Computed values

LaIr2AsSi (space group No. 107) / optB88-vdW / D(E) averaged from about 0.4 eV below to about 0.4 eV above EF: 0.435 states/eV per atom
Hf2OsIn3 (space group No. 194) / DFT-LDA / D(E) averaged from about 0.4 eV below to about 0.4 eV above EF: 0.679 states/eV per atom
BaLiAgGa (space group P2/m), 1 + 1 superlattice / r2SCAN meta-GGA / D(E) averaged from about 0.4 eV below to about 0.4 eV above EF: 0.558 states/eV per atom
Ag3In (space group No. 139) / DFT-LDA / D(E) averaged from about 0.4 eV below to about 0.4 eV above EF: 0.288 states/eV per atom
Ba4Mg3Cd (space group Im-3m) / HSE06 hybrid DFT / D(E) averaged from about 0.4 eV below to about 0.4 eV above EF: 0.810 states/eV per atom
BaPdAgBiSb (space group No. 129), 1 + 1 superlattice / DFT (PBEsol) / D(E) averaged from about 0.4 eV below to about 0.4 eV above EF: 0.371 states/eV per atom
MnCo2Ge (space group No. 225) / r2SCAN meta-GGA / D(E) averaged from about 0.4 eV below to about 0.4 eV above EF: 0.376 states/eV per atom / near-EF spin polarization: 59.61 % / highest spin moment of any atom: 3.152 μ_B [experiment: ordered moment = 3.25 μB (for Mn, XMCD)]
Co2Ag (space group I4/mmm) / DFT (PBEsol) / D(E) averaged from about 0.4 eV below to about 0.4 eV above EF: 0.900 states/eV per atom / near-EF spin polarization: -62.49 % / highest spin moment of any atom: 1.617 μ_B / magnetocrystalline anisotropy K per atom (K > 0 for an easy axis): -0.051 meV per atom / magnetocrystalline anisotropy energy per unit volume (positive values favor an easy axis): -0.651 MJ/m³ / orbital magnetic moment of the most magnetic element: 0.069 μ_B
Ni2AlSi2 (space group P-3m1) / HSEsol / D(E) averaged from about 0.4 eV below to about 0.4 eV above EF: 0.192 states/eV per atom
BaLa2Fe (space group No. 160) / HSE06 hybrid DFT / D(E) averaged from about 0.4 eV below to about 0.4 eV above EF: 0.867 states/eV per atom
TaNbGa (space group I4mm) / OFR2 / D(E) averaged from about 0.4 eV below to about 0.4 eV above EF: 0.815 states/eV per atom
Co4Al4GaGe (space group P-3m1), 2 + 2 superlattice / r2SCAN meta-GGA / D(E) averaged from about 0.4 eV below to about 0.4 eV above EF: 0.657 states/eV per atom
In3Ga3As2Sb4 (space group No. 21), 1 + 1 superlattice / HSE12 / D(E) averaged from about 0.4 eV below to about 0.4 eV above EF: 0.323 states/eV per atom
tricopper silicide (space group No. 59) / DFT (PBEsol) / D(E) averaged from about 0.4 eV below to about 0.4 eV above EF: 0.261 states/eV per atom
HfZrC2 (space group No. 194) / DFT (PBEsol) / D(E) averaged from about 0.4 eV below to about 0.4 eV above EF: 0.174 states/eV per atom
LaAuAlGa2 (space group Imm2) / r²SCAN+SOC / D(E) averaged from about 0.4 eV below to about 0.4 eV above EF: 0.258 states/eV per atom
Ti2W4MnCo (space group No. 115), 1 + 1 superlattice / r2SCAN meta-GGA / D(E) averaged from about 0.4 eV below to about 0.4 eV above EF: 0.649 states/eV per atom / near-EF spin polarization: 19.26 % / highest spin moment of any atom: 1.436 μ_B
Fe3AlSi2 (space group No. 123) / TASK / D(E) averaged from about 0.4 eV below to about 0.4 eV above EF: 0.571 states/eV per atom
MnCoSi (space group No. 62) / HSE06 hybrid DFT / D(E) averaged from about 0.4 eV below to about 0.4 eV above EF: 0.127 states/eV per atom / near-EF spin polarization: 59.68 % / highest spin moment of any atom: 3.561 μ_B [experiment: ordered moment = 3 μB (TiNiSi type, for Mn, approximate)]
TiTaNbCo (space group F-43m) / MVS / D(E) averaged from about 0.4 eV below to about 0.4 eV above EF: 0.991 states/eV per atom
YGaGe (space group No. 10), 1 + 1 superlattice / vdW-DF-cx / D(E) averaged from about 0.4 eV below to about 0.4 eV above EF: 0.375 states/eV per atom
LuNbCo4 (space group No. 216) / DFT-LDA / D(E) averaged from about 0.4 eV below to about 0.4 eV above EF: 1.258 states/eV per atom
TaMoCr2C2 (space group No. 6) / DFT (PBEsol) / D(E) averaged from about 0.4 eV below to about 0.4 eV above EF: 0.738 states/eV per atom
Co2PtCu3 (space group No. 38) / DFT (PBEsol) / D(E) averaged from about 0.4 eV below to about 0.4 eV above EF: 0.913 states/eV per atom / near-EF spin polarization: -59.86 % / highest spin moment of any atom: 1.725 μ_B
In2SeS (space group No. 129), 2 + 2 superlattice / DFT-LDA / D(E) averaged from about 0.4 eV below to about 0.4 eV above EF: 0.449 states/eV per atom
HfInN2 (space group No. 123), 1 + 1 superlattice / SCAN / D(E) averaged from about 0.4 eV below to about 0.4 eV above EF: 0.261 states/eV per atom
hcp yttrium (space group No. 194) / DFT (PBEsol) / D(E) averaged from about 0.4 eV below to about 0.4 eV above EF: 1.663 states/eV per atom
WMoRuRh (space group No. 123), 4 + 4 superlattice / DFT-LDA / D(E) averaged from about 0.4 eV below to about 0.4 eV above EF: 0.815 states/eV per atom
Ag2ZnCdInGa (space group No. 6), 1 + 1 superlattice / HSEsol / D(E) averaged from about 0.4 eV below to about 0.4 eV above EF: 0.233 states/eV per atom
SrLiIn2Sn (space group No. 107) / HSE06 hybrid DFT / D(E) averaged from about 0.4 eV below to about 0.4 eV above EF: 0.167 states/eV per atom
Sn2CdGeSeSTe2 (space group No. 6), 1 + 1 superlattice / mTASK / D(E) averaged from about 0.4 eV below to about 0.4 eV above EF: 0.116 states/eV per atom
Y4Ru2Zn2BC (space group No. 123), 1 + 1 superlattice / DFT-LDA / D(E) averaged from about 0.4 eV below to about 0.4 eV above EF: 0.496 states/eV per atom